cubic CeRh3 (Pm-3m) was studied in B3LYP, where its lattice constant a equals 4.083 Å. When it is measured, a = 4.023 Å (diffraction).